Simulation summary

| crystal | space group | system | functional | remark | result | measured |
|---|---|---|---|---|---|---|
| perovskite EuMnO₃ | - | - | r2SCAN+D3 | - | volume 11.2 A^3/atom | volume 11.67 Å³/atom (diffraction) |
| B1 KBr | - | - | PBE+D3 | - | E_form -1.81 eV atom⁻¹ | formation enthalpy -393.9 kJ/mol (compiled standard enthalpy) |
| delta-CsPbI₃ | #62 | - | PBE0 | - | computed smallest direct gap 3.96 eV | - |
| Ni2Si | Pnma | - | r2SCAN | - | E_form -0.53 eV atom⁻¹ | formation enthalpy -132 kJ/mol (anti-PbCl2 type, low-temperature form, 298 K) |
| hcp Re | P63/mmc | - | rev-vdW-DF2 | - | compressional wave velocity v_p 5.43 km s⁻¹; v_T 2.92 km s⁻¹; T_Debye 395 K | longitudinal speed of sound 5.3 km/s (polycrystal), transverse speed of sound 2930 m/s, or 2.93 km/s (hcp), Debye temperature 430 K (low-temperature value) |
| calcite-type FeBO₃ | #167 | - | PBEsol | - | m_spin(Fe) 3.62 μB | ordered moment 4.7 μB (for Fe, 77 K) |
| NaCl-type SmTe | - | 4f states included as valence states | r2SCAN+U | - | volume 36.8 A^3/atom | - |
| Ba₂ZnV₂O₈ | #14 | - | AM05 | - | computed electronic band gap 3.54 eV | - |
| skutterudite LaOs₄Sb₁₂ | - | - | LDA | - | net spin moment 0.00 μB/atom | - |
| TlBiTe₂ | #166 | - | vdW-DF2 | - | lattice constant a 4.748 Å; unit-cell edge length c 24.797 Å | a = 4.526, c = 23.116 Å (CsCl2I type) |
| tetragonal BaWO₄ | - | with r2SCAN cell and atomic positions | AFQMC | in a supercell of 12 atoms, carried to the infinite crystal by the RPA | volume 16.5 A^3/atom | - |
| half-Heusler LuPtBi | - | - | vdW-DF-cx | - | E_form -0.96 eV atom⁻¹ | - |